Simulation summary

Crystal; Symmetry; Case; Functional; Remark; Result; lab value
PtAg3 (11-20) surface; R-3m; 4.2 Å thick film; DFT-r2SCAN; -; density of electronic states g(E) within roughly 0.2 eV on either side of the Fermi level 0.653 states/eV per atom; -
Ba5CaMg4; P4/mmm; -; DFT-r2SCAN; -; density of electronic states g(E) within roughly 0.2 eV on either side of the Fermi level 1.037 states/eV per atom; -
MgInAl; P4/nmm; -; DFT (LDA); -; density of electronic states g(E) within roughly 0.2 eV on either side of the Fermi level 0.467 states/eV per atom; -
BaDy2NiO5 (100) surface; Immm; 7.5 Å thick film; DFT-PBEsol; -; "density of electronic states g(E) within roughly 0.2 eV on either side of the Fermi level 1.440 states/eV per atom; electron spin polarization in an energy window around E_F -99.93 %; largest atomic spin magnetic moment 4.875 μ_B"; -
Ti2W2C3 (010) surface; C2/m; 7.6 Å thick film; DFT-HSE06; -; density of electronic states g(E) within roughly 0.2 eV on either side of the Fermi level 0.407 states/eV per atom; -
Pb2CdSnTe4 (110) surface; P4mm; 12.6 Å thick film; DFT-PBEsol; -; density of electronic states g(E) within roughly 0.2 eV on either side of the Fermi level 0.070 states/eV per atom; -
AuSnBi2 (100) surface; Pmmn; 7.8 Å thick film; DFT-HSE06; doubtful; density of electronic states g(E) within roughly 0.2 eV on either side of the Fermi level 0.436 states/eV per atom; -
Hf2ZrTaSi2; Fmm2; -; DFT-PBEsol; -; "density of electronic states g(E) within roughly 0.2 eV on either side of the Fermi level 0.412 states/eV per atom; polycrystalline shear modulus in the Voigt-Reuss-Hill approximation 113.1 GPa; E_VRH 275.4 GPa; ν_H 0.218; polycrystalline longitudinal sound velocity 5.398 km s⁻¹; polycrystalline transverse sound velocity 3.242 km s⁻¹"; -
CaBSi (11-20) surface; P-6m2; 10.6 Å thick film; r2SCAN+rVV10; -; density of electronic states g(E) within roughly 0.2 eV on either side of the Fermi level 0.387 states/eV per atom; -
SrMnGe; P4/nmm; -; DFT-PBEsol; -; "density of electronic states g(E) within roughly 0.2 eV on either side of the Fermi level 0.661 states/eV per atom; electron spin polarization in an energy window around E_F -28.84 %; largest atomic spin magnetic moment 2.287 μ_B"; ordered moment = 3.29 μB (powder, for Mn, neutron diffraction)
MgLu2Ge2 (100) surface; P4/mbm; 7.1 Å thick film; DFT-r2SCAN; doubtful; density of electronic states g(E) within roughly 0.2 eV on either side of the Fermi level 0.342 states/eV per atom; -
VMoN (100) surface; P4/nmm; 4.3 Å thick film; DFT-r2SCAN; -; density of electronic states g(E) within roughly 0.2 eV on either side of the Fermi level 0.852 states/eV per atom; -